Calculated properties

Compound & Symmetry & System & experiment & Functional & Result \\
\hline
Cr₄OTe₃Cl₄ & Pmm2, no. 25 & - & - & rev-vdW-DF2 & crystal density 4.612 g/cm³; mean NN distance 2.375 Å; lattice parameter a 3.362 Å; cell parameter along the b axis 5.449 Å; c-axis lattice parameter 14.71 Å; ⟨d⟩ from the Te site to its 4 NNs 2.732 Å \\
SbVAs2I2 & P-6m2 & - & - & PBE+D3(BJ) & crystal density 5.953 g/cm³; mean NN distance 2.832 Å; lattice parameter a 3.780 Å; c-axis lattice parameter 12.99 Å; ⟨d⟩ from the I site to its 3 NNs 3.165 Å \\
cubic lead zirconium oxide & Pm3̄m, no. 221 & - & density = 7.9826 g/cm³ (cubic perovskite, 520 K, X-ray density from lattice constant), a = 4.16 Å (cubic perovskite, paraelectric, 523 K) & DFT (PBE) & crystal density 7.835 g/cm³; mean NN distance 2.267 Å; lattice parameter a 4.187 Å; ⟨d⟩ from the Pb site to its 12 NNs 2.961 Å \\
Pb2Si3C3Sn2 & P3m1 & - & - & rVV10 & crystal density 6.721 g/cm³; mean NN distance 2.300 Å; lattice parameter a 3.269 Å; c-axis lattice parameter 20.62 Å; first-shell ⟨d⟩ at the Pb site 3.173 Å \\
CdCl₂ (cadmium(II) chloride) & P4̄m2, no. 115 & - & CdCl2 (R-3m): density = 4 g/cm³ (298 K) & PBE+D3(BJ) & crystal density 3.572 g/cm³; mean NN distance 2.496 Å; lattice parameter a 4.048 Å; c-axis lattice parameter 5.200 Å; closest interatomic contact involving cadmium 2.496 Å \\
K₂SeBr₆ (potassium hexabromoselenate) & Fm3̄m, no. 225 & +2.25% equibiaxial strain in (001) & - & DFT (PBEsol) & crystal density 3.744 g/cm³; mean NN distance 2.809 Å; minimum first-shell distance around K 3.655 Å; largest K–ligand distance in the first coordination shell 3.742 Å; lattice strain perpendicular to the (001) planes -2.572 % \\
GeSi3O8 & P312 & - & - & r2SCAN meta-GGA & crystal density 2.440 g/cm³; mean NN distance 1.623 Å; lattice parameter a 5.065 Å; c-axis lattice parameter 17.45 Å \\
TaZrSr₂O₆ & P4/mmm, no. 123 & - & - & DFT (PBEsol) & crystal density 6.653 g/cm³; mean NN distance 2.192 Å; lattice parameter a 4.077 Å; c-axis lattice parameter 8.159 Å; ⟨d⟩ from the Ta site to its 6 NNs 2.022 Å \\
AlLaSe₃ & R3̄c, no. 167 & - & - & DFT (PBEsol) & crystal density 5.746 g/cm³; mean NN distance 2.609 Å; lattice parameter a 7.142 Å; c-axis lattice parameter 15.81 Å; ⟨d⟩ from the La site to its 3 NNs 2.937 Å \\
FeYTe₃ & Pm3̄m, no. 221 & - & - & DFT (PBE) & crystal density 6.379 g/cm³; mean NN distance 2.793 Å; lattice parameter a 5.159 Å; ⟨d⟩ from the Y site to its 12 NNs 3.648 Å \\
GeSe (germanium monoselenide) & Cmcm, no. 63 & - & GeSe (orthorhombic, Pnma): density = 5.52 g/cm³ & rev-vdW-DF2 & crystal density 5.482 g/cm³; mean NN distance 2.529 Å; lattice parameter a 4.018 Å; cell parameter along the b axis 11.28 Å; c-axis lattice parameter 4.052 Å; ⟨d⟩ from the Ge site to its 5 NNs 2.788 Å \\
L12 Pd₃La & Pm3̄m, no. 221 & -1% equibiaxial strain in (001) & - & DFT (PBEsol) & crystal density 10.75 g/cm³; mean NN distance 2.905 Å; minimum first-shell distance around La 2.905 Å; largest La–ligand distance in the first coordination shell 2.935 Å; lattice strain perpendicular to the (001) planes 1.028 % \\
Zn₂CdCuO₄ & P3m1, no. 156 & - & - & DFT (PBE) & crystal density 5.786 g/cm³; mean NN distance 2.023 Å; lattice parameter a 3.344 Å; c-axis lattice parameter 10.99 Å; ⟨d⟩ from the Cu site to its 4 NNs 2.004 Å \\
In₄SrBaP₄ & P3̄m1, no. 164 & - & - & DFT (PBE) & crystal density 4.811 g/cm³; mean NN distance 2.769 Å; lattice parameter a 4.197 Å; c-axis lattice parameter 18.29 Å; ⟨d⟩ from the P site to its 3 NNs 2.670 Å \\
BiCrSrPbSe₆ & F4̄3m, no. 216 & - & - & DFT (PBE) & crystal density 5.988 g/cm³; mean NN distance 2.729 Å; lattice parameter a 10.45 Å; ⟨d⟩ from the Pb site to its 12 NNs 3.700 Å \\
AuHf & Pm3̄m, no. 221 & - & - & DFT (PBEsol) & crystal density 16.38 g/cm³; mean NN distance 2.913 Å; lattice parameter a 3.364 Å; ⟨d⟩ from the Hf site to its 8 NNs 2.913 Å \\
Ta₂LiO₅ & Pmmn, no. 59 & - & - & PBE+D3(BJ) & crystal density 7.634 g/cm³; mean NN distance 1.958 Å; lattice parameter a 4.087 Å; cell parameter along the b axis 12.26 Å; c-axis lattice parameter 3.898 Å; first-shell ⟨d⟩ at the Ta site 1.883 Å \\
AgGaTe2 & I4/mcm & - & AgGaTe2 (chalcopyrite, I-42d): density = 6.05 g/cm³ (X-ray) & DFT (PBEsol) & crystal density 7.203 g/cm³; mean NN distance 2.847 Å; lattice parameter a 8.386 Å; c-axis lattice parameter 5.674 Å; ⟨d⟩ from the Ag site to its 4 NNs 2.847 Å \\
Na2ClI & R-3m & - & - & DFT (PBE) & crystal density 3.007 g/cm³; mean NN distance 3.007 Å; lattice parameter a 4.329 Å; c-axis lattice parameter 21.27 Å; ⟨d⟩ from the Na site to its 6 NNs 3.069 Å \\
SnNiCe & Pnma, no. 62 & relaxed from Pnma & a = 7.523, b = 4.592, c = 7.561 Å (diffraction, on the paper's own axes) & DFT (PBEsol) & crystal density 8.646 g/cm³; mean NN distance 2.668 Å; lattice parameter a 7.345 Å; cell parameter along the b axis 4.531 Å; c-axis lattice parameter 7.330 Å; closest interatomic contact involving tin 2.582 Å \\
AlTa₂Ge & Immm, no. 71 & - & - & r2SCAN meta-GGA & crystal density 11.55 g/cm³; mean NN distance 2.692 Å; lattice parameter a 3.468 Å; cell parameter along the b axis 4.589 Å; c-axis lattice parameter 8.335 Å; ⟨d⟩ from the Al site to its 4 NNs 2.749 Å \\
HfSiC₂ & P3m1, no. 156 & - & - & r2SCAN meta-GGA & crystal density 7.327 g/cm³; mean NN distance 1.985 Å; lattice parameter a 3.303 Å; c-axis lattice parameter 16.59 Å; ⟨d⟩ from the Hf site to its 4 NNs 2.117 Å \\
cubic Pb₂MgTeO₆ & - & +0.5% equibiaxial strain in (001) & - & DFT (PBE) & crystal density 8.313 g/cm³; mean NN distance 2.142 Å; minimum first-shell distance around Pb 2.856 Å; largest Pb–ligand distance in the first coordination shell 2.869 Å; lattice strain perpendicular to the (001) planes -0.427 % \\
GaP (gallium(III) phosphide) & R3̄m, no. 166 & - & GaP (F-43m): density = 4.13 g/cm³ (theoretical density) & DFT (PBEsol) & crystal density 4.147 g/cm³; mean NN distance 2.286 Å; lattice parameter a 3.828 Å; c-axis lattice parameter 19.07 Å; closest interatomic contact involving gallium 2.369 Å \\